Calculations on Ni6CuGe (space group P-6m2) (+1% uniaxial strain along [1-100]) with PBEsol yield a volume of 11 Å³ per atom.
When Ba2OTe (P4/nmm) is measured, the band gap is 2.93 eV (single crystal, optical absorption edge). Calculations on Ba2OTe (space group P4/nmm) with WC yield a calculated band gap of 1.5 eV.
With MACE-MPA-0 (machine-learned potential), we obtain for Sc3Sb2Bi (space group P63/mmc) a bulk modulus of 64 GPa.
With r2SCAN, we obtain for MoRu2Al6 (space group Fmmm) (+0.5% biaxial strain in the (001) plane) a volume of 14 Å³ per atom.
Calculations on Na2AsGeH (space group P21/m) with r2SCAN+rVV10 yield a density of 3.290 g/cm³, a mean distance to the nearest neighbour of 2.087 Å, a lattice constant a of 5.819 Å, a lattice constant b of 3.750 Å, a lattice constant c of 9.259 Å and a β of the conventional cell of 103.6 °.
Calculations on VGe2 (space group P6222) (+3.6% biaxial strain in the (11-20) plane) with r2SCAN yield a density of states within about 0.2 eV of the Fermi level of 0.645 states/eV per atom, an energy relative to the unstrained cell of 37.36 meV/atom and a mean in-plane stress, positive in tension of 10.79 GPa.
Calculations on LaBi2 (space group Cmmm) with HSE06 yield a calculated band gap of 0.0 eV.
With r2SCAN50, we obtain for Be2SnGePAs3 (space group P1) (at 1.5 GPa) a calculated smallest direct gap of 3.528 eV.
Calculations on CoB2PbO6 (space group R-3) with PBEsol (remark: doubtful: the run may have ended in a false, metastable or unconverged electronic or spin state) yield a volume of 10 Å³ per atom.
Calculations on Ru8GaGe2 (space group Immm) with PET-OMat-S (machine-learned potential) yield a lowest optical phonon at the zone centre (negative if imaginary) of -41.47 cm⁻¹.
With HSE06, we obtain for Zr4C2AsSe (space group P-6m2) (on the lattice of Ti4C2AsSe) a density of states within about 0.2 eV of the Fermi level of 0.268 states/eV per atom.
Calculations on L12 PtNi3 (space group Pm-3m) (spins ferromagnetic) with r2SCAN yield a volume of 12 Å³ per atom.
With PET-OMat-S (machine-learned potential), we obtain for Co6ZrSi4 (space group P-6m2) a shear modulus (Hill average) of 113.7 GPa, a Young's modulus (Hill average) of 287.6 GPa, an elastic constant C11 of 338.0 GPa, an elastic constant C12 of 132.2 GPa, an elastic constant C13 of 137.6 GPa and an elastic constant C33 of 342.1 GPa.
Calculations on VCr2InB4 (space group Pmmm) with r2SCAN yield an energy of formation of -0.4 eV per atom.
Calculations on Cd3HfSe2Br6 (space group P21/c) with HSE12s yield a calculated smallest direct gap of 3.314 eV.
Calculations on Mg2Cd3AuCu2 (space group C222) with rSCAN (remark: doubtful: it includes the strain energy of another functional's geometry) yield an energy of formation of -0.1 eV per atom.
With PBEsol, we obtain for NiCu5 (space group P2/m) an energy of formation of 0.0 eV per atom.
Calculations on PtPd6Ag (space group P4/mmm) with EAM (force field) yield a bulk modulus of 185 GPa.
Calculations on SnSSe (space group Cmc21) with r2SCAN (remark: doubtful: it includes the strain energy of another functional's geometry) yield an energy relative to the Pmn21 order of 9.907 meV/atom.
With SCAN+rVV10, we obtain for Ga4BP5 (space group I-4m2) a mean electron mass of 0.36 electron masses.
With vdW-DF, we obtain for K5H4Br (space group R-3m) a volume of 27 Å³ per atom.
Calculations on Mg3CdO4 (space group R-3m) with MS1 (remark: doubtful: it includes the strain energy of another functional's geometry) yield an energy of formation of -2.3 eV per atom.
With SevenNet-0 (machine-learned potential), we obtain for Ta4Nb5 (space group P-3m1) a lowest optical phonon at the zone centre (negative if imaginary) of 52.59 cm⁻¹.
In the lab, unstrained CaSiO3 (P-1) shows a volume of 12.18 Å³/atom (diffraction). With HSE06, we obtain for cubic CaSiO3 perovskite (-4.5% uniaxial strain along [001]) a volume of 9 Å³ per atom.